Compound & Space group & Case & Functional & Result & measured \\
\hline
In5SbAs4 & I4/mmm & at 0.5 GPa & r²SCAN & electronic DOS in a window of about ±0.2 eV centered on the Fermi energy 0.505 states/eV per atom & - \\
orthorhombic TaO2 & Fmm2 & - & SOGGA & electronic DOS in a window of about ±0.2 eV centered on the Fermi energy 0.574 states/eV per atom; Fermi-surface average of vF 2.370 10⁵ m/s & - \\
hexagonal Ca2In & P-62m & on the lattice of Sr2In & WC & electronic DOS in a window of about ±0.2 eV centered on the Fermi energy 0.769 states/eV per atom & - \\
hexagonal TiNi6Zn & P-6m2 & - & OFR2 & electronic DOS in a window of about ±0.2 eV centered on the Fermi energy 0.990 states/eV per atom; spin polarisation near the Fermi level -34.16 %; largest on-site spin moment 0.135 Bohr magnetons & - \\
tetragonal Mg3Pt4Al & I4/mmm & - & r²SCAN & electronic DOS in a window of about ±0.2 eV centered on the Fermi energy 0.194 states/eV per atom & - \\
tetragonal Ni6IrPt & P4/mmm & - & TM & electronic DOS in a window of about ±0.2 eV centered on the Fermi energy 1.356 states/eV per atom; spin polarisation near the Fermi level -44.78 %; largest on-site spin moment 0.770 Bohr magnetons & - \\
orthorhombic AgF2 & Cmce & +1% biaxial strain in the (010) plane & TM & electronic DOS in a window of about ±0.2 eV centered on the Fermi energy 0.550 states/eV per atom & - \\
L21 TiCo2Al & - & - & LDA & electronic DOS in a window of about ±0.2 eV centered on the Fermi energy 0.780 states/eV per atom; Fermi-surface average of vF 2.469 10⁵ m/s; spin polarisation near the Fermi level 19.15 %; largest on-site spin moment 0.312 Bohr magnetons & ordered moment 0.35 μB (for Co) \\